First-principles data

| compound | symmetry | theory | remark | result | measured |
|---|---|---|---|---|---|
| monoclinic SnGeS3 | P21/c, no. 14 | r2SCAN+rVV10 | - | lattice constant a 7.312 Å; lattice constant b 10.140 Å; lattice constant c 6.849 Å; cell angle β 105.20 degrees | b = 10.22, c = 6.873 Å (on the paper's own axes) |
| monoclinic NaH3Se2O6 | P21/c, no. 14 | GGA-PBEsol | - | lattice constant a 5.760 Å; lattice constant b 4.785 Å; cell angle β 117.96 degrees | - |
| perovskite RbMnF3 | Pm-3m | r2SCAN+rVV10 | - | lattice constant a 4.212 Å | a = 4.25 Å (cubic, X-ray diffraction) |
| rhombohedral CsGeCl3 | - | HSEsol | - | lattice constant a 7.620 Å; lattice constant c 9.294 Å | - |
| paraelectric SbSI | Pnma | optB86b-vdW | - | lattice constant a 8.527 Å; lattice constant b 4.081 Å; lattice constant c 10.258 Å | a = 8.533, b = 4.104, c = 10.142 Å (powder, 300 K, synchrotron XRD, on the paper's own axes) |
| spinel HgCr2Se4 | - | SCAN | - | lattice constant a 10.787 Å | a = 10.753 Å (spinel, 298 K) |
| chalcopyrite AgAlS2 | - | GGA-PBEsol | - | lattice constant a 5.627 Å; lattice constant c 10.451 Å | a = 5.707, c = 10.28 Å (chalcopyrite, 298 K) |
| TlBiTe2 | R-3m | vdW-DF3-opt2 | - | lattice constant a 4.542 Å; lattice constant c 23.444 Å | a = 4.527 Å (X-ray diffraction) |
| orthorhombic GdPd | Cmcm, no. 63 | vdW-DF2 | - | lattice constant a 3.930 Å; lattice constant b 11.115 Å; lattice constant c 4.632 Å | a = 3.736, b = 10.55, c = 4.548 Å (diffraction, on the paper's own axes) |
| orthorhombic FeSi2 | Cmce, no. 64 | r2SCAN+D4 | - | lattice constant a 9.779 Å; lattice constant b 7.684 Å; lattice constant c 7.731 Å | a = 9.863, b = 7.791, c = 7.833 Å (diffraction, on the paper's own axes) |
| inverse spinel CoGa2O4 | Imma, no. 74 | r2SCANh | - | lattice constant a 5.765 Å; lattice constant b 5.909 Å; lattice constant c 8.334 Å | - |
| Mg3Sb2 | P-3m1 | AM05 | - | lattice constant a 4.556 Å; lattice constant c 7.186 Å | a = 4.563, c = 7.234 Å (300 K, synchrotron powder XRD) |
| NaSc(SeO3)2 | Pnma | r2SCANh | - | lattice constant a 12.777 Å; lattice constant b 5.479 Å; lattice constant c 8.133 Å | a = 12.807, b = 5.465, c = 8.141 Å (298 K, diffraction, on the paper's own axes) |
| tetradymite-type Sb2Te2Se | R-3m | B3LYP | it relaxed far from the starting structure | lattice constant a 4.295 Å; lattice constant c 47.546 Å | a = 4.188, c = 29.937 Å (302 K, diffraction) |
| Heusler Pd2HfAl | Fm-3m | GGA-PBE | - | lattice constant a 6.428 Å | a = 6.373 Å (polycrystal, powder X-ray diffraction) |
| tetragonal CeCoIn5 | P4/mmm, no. 123 | B3LYP | - | lattice constant a 4.795 Å; lattice constant c 7.677 Å | a = 4.62, c = 7.56 Å (powder X-ray diffraction) |
| Cu3Mg(OH)6Cl2 | P-3m1 | r²SCAN | - | lattice constant a 6.227 Å; lattice constant c 5.778 Å | a = 6.273, c = 5.747 Å (293 K, diffraction) |
| rock-salt RbF | - | AM05 | - | lattice constant a 5.690 Å | a = 5.64 Å (298 K) |
| RbTiO(PO4) | Pna21 | HSEsol | - | lattice constant a 12.868 Å; lattice constant b 6.461 Å; lattice constant c 10.477 Å | a = 12.963, b = 6.503, c = 10.562 Å (293 K, diffraction, on the paper's own axes) |
| β-Na2S2 | - | r²SCAN | - | lattice constant a 4.457 Å; lattice constant c 10.214 Å | a = 4.494, c = 10.228 Å (X-ray rotation and powder photographs) |
| NdTe2 | P4/nmm | HSE06+D3 | - | lattice constant a 4.399 Å; lattice constant c 8.949 Å | a = 4.413, c = 9.026 Å (diffraction) |
| zinc-blende CdTe | F-43m, no. 216 | r²SCAN | - | lattice constant a 6.558 Å | a = 6.47 Å |
| cubic Sc2O3 | - | revTPSS | - | lattice constant a 9.860 Å | a = 9.84 Å (cubic, X-ray diffraction) |
| hexagonal Re2C | P63/mmc, no. 194 | r2SCAN+D3 | - | lattice constant a 2.838 Å; lattice constant c 9.827 Å | a = 2.842, c = 9.858 Å (powder XRD) |
| tetragonal Y2Fe14B | P42/mnm, no. 136 | HSE | - | lattice constant a 8.865 Å; lattice constant c 12.224 Å | a = 8.76, c = 12.03 Å |
| monoclinic AlBr3 | P21/c, no. 14 | revPBE+D3 | - | lattice constant a 7.429 Å; lattice constant b 6.895 Å; lattice constant c 10.018 Å; cell angle β 96.68 degrees | - |
| orthorhombic RbCuZrSe3 | Cmcm, no. 63 | vdW-DF3-opt2 | - | lattice constant a 3.887 Å; lattice constant b 15.009 Å; lattice constant c 10.164 Å | a = 3.895 Å (single crystal, 293 K, single-crystal X-ray diffraction, on the paper's own axes) |
| PbBrF | P4/nmm | BLYP | it relaxed far from the starting structure | lattice constant a 4.179 Å; lattice constant c 14.027 Å | a = 4.18, c = 7.59 Å |
| zircon DyVO4 | - | revPBE+D3 | - | lattice constant a 7.142 Å; lattice constant c 6.297 Å | a = 7.143, c = 6.313 Å (zircon) |
| orthorhombic Sr2Si5N8 | Pmn21, no. 31 | optB86b-vdW | - | lattice constant a 5.725 Å; lattice constant b 6.841 Å; lattice constant c 9.370 Å | - |
| pyrite FeS2 | Pa-3 | rVV10 | - | lattice constant a 5.476 Å | a = 5.417 Å (pyrite) |
| triclinic ZnMoO4 | - | r2SCANh | - | lattice constant a 6.942 Å; lattice constant b 8.330 Å; lattice constant c 9.680 Å; cell angle α 96.61 degrees; cell angle β 107.00 degrees; cell angle γ 101.73 degrees | - |